Calculated properties

cesium sodium yttrium chloride (space group Fm-3m) by DFT (LDA) -> shear modulus (Hill average) 14.61 GPa, Young's modulus (Hill average) 37.44 GPa, elastic constant C11 59.62 GPa, elastic constant C12 12.92 GPa, elastic constant C44 10.58 GPa, Poisson's ratio (Hill average) 0.281
MnFe2Ni3 (space group C2/m), (100) slab, 7.4-Å-thick slab by DFT (PBEsol) -> surface energy 3.0 J/m2
diiron silicide (space group P-3m1), Ge-on-Si substitution, substituted fraction x = 1/12 by hybrid DFT (HSE06) (remark: doubtful: it includes the strain energy of another functional's geometry) -> substitution energy 0.6 eV
NiCu2Al (space group R3m), (11-20) slab, 6.5-Å-thick slab by hybrid DFT (HSE06) (remark: doubtful: it includes the strain energy of another functional's geometry) -> surface energy 1.5 J/m2
silver indium selenide (space group P21) by MACE-MPA-0 (machine-learned potential) -> elastic Debye temperature 149.0 K; vs measured: AgInSe2 (chalcopyrite, I-42d): Debye temperature 138 K (single crystal)
Y2RhPt5 (space group Pbam), neutral vacant Pt site (site 1 of 3), supercell of 32 atoms by DFT (PBEsol) -> density of states within about 0.4 eV of the Fermi level 0.767 states/eV per atom
CsCl-type CoSi (space group Pm-3m), Nb substituting for Co, 12.5% Nb by DFT (r2SCAN) -> density of states within about 0.4 eV of the Fermi level 0.405 states/eV per atom, spin polarisation near the Fermi level -2.80 %
BaAu3Si (space group R3m) by DFT (LDA) -> calculated band gap 0.0 eV
Ba2Al3 (space group P-1) by r2SCAN+SOC -> density of states within about 0.4 eV of the Fermi level 0.551 states/eV per atom
Mg2Zr2Zn (space group I4/mmm) by DFT (r2SCAN) -> elastic constant C33 88.47 GPa, elastic constant C44 57.19 GPa, Poisson's ratio (Hill average) 0.286, longitudinal speed of sound in a polycrystal 4.956 km/s, transverse speed of sound in a polycrystal 2.712 km/s, elastic Debye temperature 328.4 K
GaAl4N5 (space group I-4), (100) surface, 3.5 Å film by TASK -> electron affinity 3.7 eV
CdBe2HgTe4 (space group I-4) by DFT (PBEsol) (remark: doubtful) -> mean electron effective mass 0.15 m_e
Cu2HgSnS4 (space group Pmn21), (010) slab, 13.4-Å-thick slab by DFT (r2SCAN) -> work function 5.3 eV
MgCd2S3 (space group Cmc21), (010) slab, 10.6-Å-thick slab by optPBE-vdW -> calculated band gap 2.0 eV
CaScPt2Al (space group I-4m2), neutral antisite Al on the Ca sublattice, 25-atom cell, μi = μi(pure element) by SOGGA (remark: doubtful: it includes the strain energy of another functional's geometry) -> formation energy 1.6 eV
PdAu3Cu2In3 (space group P-62m) by DFT (r2SCAN) -> density of states within about 0.4 eV of the Fermi level 0.306 states/eV per atom
Rh8Al (space group I4/mmm) by PET-OMAD-S (machine-learned potential) -> shear modulus (Hill average) 143.1 GPa, Young's modulus (Hill average) 361.2 GPa, elastic constant C11 472.3 GPa, elastic constant C12 113.3 GPa, elastic constant C13 177.7 GPa, elastic constant C33 396.2 GPa
BaNiSn (space group P213), (001) slab, 13.7-Å-thick slab by optB86b-vdW -> work function 3.2 eV
BaAg2InSe4 (space group I-42m), (100) surface, 10.8 Å film by r2SCAN+D3(BJ)-ATM+SOC -> density of states within about 0.2 eV of the Fermi level 0.486 states/eV per atom
Li3UO4 (space group I4/mmm), (100) slab, 4.4-Å-thick slab by PBEsol+U -> largest spin moment on one atom 0.815 μB
Ga4Al4AsSb7 (space group Cm), Sn-on-Al substitution (site 4 of 4), substituted fraction x = 1/12 by optB88-vdW (remark: doubtful: it includes the strain energy of another functional's geometry) -> substitution energy 1.1 eV
Zr2V2CuAg3Ga8 (space group Fmm2) by hybrid DFT (HSE06) (remark: doubtful) -> formation energy -0.2 eV/atom
GeSi3C (space group R3m), Al-on-Si substitution (site 3 of 6), substituted fraction x = 1/18 by r2SCAN+rVV10 -> density of states within about 0.4 eV of the Fermi level 0.114 states/eV per atom
uranium tetraaluminide (space group Imma), (100) slab, 6.5-Å-thick slab by DFT (PBEsol) (remark: not the ground state) -> net magnetic moment 0.5 μB/atom
strontium scandate (space group Fd-3m), neutral vacant Sr site, 56-atom cell, μi = μi(pure element) by DFT (LDA) (remark: doubtful: it includes the strain energy of another functional's geometry) -> formation energy 9.6 eV
RhCo4Pt3 (space group C2/m) by DFT (PBEsol) -> density of states within about 0.2 eV of the Fermi level 0.973 states/eV per atom, spin polarisation near the Fermi level -38.64 %, shear modulus (Hill average) 112.6 GPa, Young's modulus (Hill average) 294.4 GPa, largest spin moment on one atom 1.878 μB, Poisson's ratio (Hill average) 0.307
MgLa2TiO6 (space group P21/c), Lu substituting for La, 1 in 8 by DFT (PBEsol) -> calculated widest gap near the Fermi level 3.283 eV, calculated gap between filled and empty levels 3.283 eV
A15 Mo3Pt by HLE17 -> density of states within about 0.4 eV of the Fermi level 1.067 states/eV per atom
TiNb (space group Pm-3m) by BLYP (remark: doubtful: it includes the strain energy of another functional's geometry) -> formation energy 0.1 eV/atom
ZnP2 (space group Pna21) by hybrid DFT (HSE06) -> calculated band gap 2.2 eV; vs measured: ZnP2 (P43212): band gap 2.1 eV (single crystal, indirect gap)
PdCu3Ga3 (space group P63/m), (0001) surface, 10.4 Å film by DFT (PBEsol) -> work function 4.7 eV
Mo2SSe2Te (space group Pmn21), neutral vacant Te site, supercell of 24 atoms by r2SCAN+rVV10 -> mean outward shift of the defect site's first shell of neighbours -0.077 Å, largest shift of a host atom 0.104 Å